{"compound": "rhombohedral Sr3Bi2S4Te2", "space_group": "#166", "method": "HSE06+D3(BJ)", "theoretical min. direct gap [eV]": 1.350, "hole conductivity effective mass (directional harmonic mean) [m_e]": 0.626, "polycrystalline shear modulus in the Voigt-Reuss-Hill approximation [GPa]": 30.63, "E_VRH [GPa]": 75.92, "C11 [GPa]": 96.25, "C12 [GPa]": 25.34}
{"compound": "orthorhombic calcium lutetium copper sulfide CaLuCuS3", "space_group": "#63", "system": "lattice fixed to that of CaScCuS3", "method": "HSE", "theoretical band gap [eV]": 2.15}
{"compound": "monoclinic intermetallic La4FeAg2", "space_group": "#12", "system": "pressurized to 6 GPa", "method": "HSEsol+SOC", "DOS near E_F (about ±0.2 eV) [states/eV per atom]": 0.615}
{"compound": "K2SrTa2O7", "space_group": "I4/mmm", "system": "-2% uniaxial strain along [110]", "method": "r²SCAN", "average volume per atom [Å³/atom]": 14.2, "expt.": "unstrained K2SrTa2O7 (I4/mmm): volume 14.42 Å³/atom (diffraction)"}
{"compound": "trigonal molybdenum sulfide Mo5S6", "space_group": "#163", "method": "PBEsol+DMFT", "largest long-lived d-shell local moment in the paramagnetic state [μB]": 0.146, "largest instantaneous d-shell magnetic moment [μB]": 1.732, "m*/m_band": 1.133}
{"compound": "cubic intermetallic CoAgAl2", "space_group": "#225", "method": "GGA-PBEsol", "remark": "without LO-TO splitting", "highest-frequency Γ mode without LO–TO splitting [cm-1]": 292}
{"compound": "rhombohedral intermetallic NbMoRuCo3", "space_group": "#160", "method": "r²SCAN", "average volume per atom [Å³/atom]": 13.3}
{"compound": "trigonal ordered PtS0.2Se1.6Te0.2", "space_group": "#156", "system": "+0.75% equibiaxial strain in (0001)", "method": "r2SCAN+D3(BJ)", "average volume per atom [Å³/atom]": 21.0}
{"compound": "AgGaTe2", "space_group": "I-42d", "system": "+1% biaxial strain in the (001) plane", "method": "HSE", "average volume per atom [Å³/atom]": 31.1, "expt.": "unstrained AgGaTe2 (I-42d): volume 29.51 Å³/atom (diffraction)"}
{"compound": "ScGaAlN3", "space_group": "P3m1", "method": "HSE", "theoretical min. direct gap [eV]": 3.240}
{"compound": "orthorhombic ruthenium aluminum germanide Ru4Al5Ge", "space_group": "#65", "method": "LAK", "remark": "doubtful: it includes the strain energy of another functional's geometry", "E_f [eV per atom]": -0.69}
{"compound": "Sr2NbN3", "space_group": "C2/c", "method": "r²SCAN", "remark": "doubtful", "electron effective mass m* [m_e]": 2.13}
{"compound": "Ca2NiN2", "space_group": "C2/m", "system": "-0.5% uniaxial strain along [010]", "method": "HSE", "average volume per atom [Å³/atom]": 15.2, "expt.": "unstrained Ca2NiN2 (I4/mmm): volume 15.56 Å³/atom (297 K, diffraction)"}
{"compound": "cubic intermetallic NbIrCu4", "space_group": "#216", "method": "HISS", "average volume per atom [Å³/atom]": 12.6}
{"compound": "SbOBr", "space_group": "P4/nmm", "system": "+3% biaxial strain in the (001) plane", "method": "HSE06+D3", "average volume per atom [Å³/atom]": 20.7}
{"compound": "orthorhombic intermetallic Mn2FeSn3", "space_group": "#65", "method": "GGA-PBEsol", "E_f [eV per atom]": -0.08}
{"compound": "Ag2Cu3Al5", "space_group": "Cm", "system": "-2.4% biaxial strain in the (100) plane, other dimensions held", "method": "GGA-PBEsol", "DOS near E_F (about ±0.2 eV) [states/eV per atom]": 0.221, "energy relative to the unstrained structure [meV atom⁻¹]": 15.74, "average in-plane stress (tensile positive) [GPa]": -7.309}
{"compound": "Cr3Co", "space_group": "Pm-3n", "system": "+1.6% uniaxial strain along [001], other dimensions held", "method": "GGA-PBEsol", "average nearest-neighbor distance ⟨d_NN⟩ [Å]": 2.287, "distance from cobalt to the closest atom in its first coordination shell [Å]": 2.479, "maximum distance from Co to its first-shell neighbors [Å]": 2.508}
{"compound": "rhombohedral strontium bismuth tin oxide SrBi2SnO6", "space_group": "#146", "system": "(10-10)-plane biaxial strain: -2.4%, cell clamped out of plane", "method": "PET-OMAD-S (machine-learned potential)", "energy relative to the unstrained structure [meV atom⁻¹]": 10.98, "average in-plane stress (tensile positive) [GPa]": -5.089}
{"compound": "orthorhombic calcium iron copper oxide Ca2FeCuO4", "space_group": "#65", "method": "r²SCAN", "average volume per atom [Å³/atom]": 12.0}
{"compound": "trigonal rubidium iridium sulfide RbIrS2", "space_group": "#164", "method": "r2SCAN+D3(BJ)", "remark": "without LO-TO splitting", "highest-frequency Γ mode without LO–TO splitting [cm-1]": 351}
{"compound": "1T-molybdenum disulfide", "system": "pressurized to 2 GPa", "method": "r2SCAN+rVV10+SOC", "DOS near E_F (about ±0.2 eV) [states/eV per atom]": 0.412}
{"compound": "V6CrRu", "space_group": "Cmmm", "method": "SevenNet-l3i5 (machine-learned potential)", "E_f [eV per atom]": -0.14}
{"compound": "TaCo", "space_group": "R-3m", "method": "EAM (force field)", "remark": "doubtful: it relaxed to a cell whose proportions differ from the given one's by over 8%", "average volume per atom [Å³/atom]": 14.0}
{"compound": "Al2OTe2", "space_group": "Imm2", "method": "GGA-PBEsol", "E_f [eV per atom]": -1.08}
{"compound": "cubic intermetallic NbMn2Ga", "space_group": "#225", "method": "BEEF-vdW", "E_f [eV per atom]": -0.19}
{"compound": "rhombohedral ordered GaAs0.5Sb0.5", "space_group": "#160", "system": "+2% equibiaxial strain in (10-10)", "method": "GGA-PBEsol", "theoretical band gap [eV]": 0.00, "expt.": "unstrained GaAs0.5Sb0.5 (alloy, F-43m): band gap 0.81 eV"}
{"compound": "tetragonal intermetallic Ta3Ru", "space_group": "#123", "system": "+1.5% equibiaxial strain in (001)", "method": "GGA-PBEsol", "theoretical band gap [eV]": 0.00}
{"compound": "cubic intermetallic Ag12In3Au", "space_group": "#229", "method": "GGA-PBEsol", "E_f [eV per atom]": -0.06}
{"compound": "tetragonal zirconium niobium antimonide Zr2NbSb", "space_group": "#123", "method": "RPA@r2SCAN", "E_f [eV per atom]": -0.47}
{"compound": "L21 CrCo2Ge", "method": "r2SCAN-L", "E_f [eV per atom]": -0.12}
{"compound": "monoclinic indium zirconium tin nitride InZr4SnN4", "space_group": "#8", "method": "PET-OMAD-S (machine-learned potential)", "bulk modulus B_0 [GPa]": 122}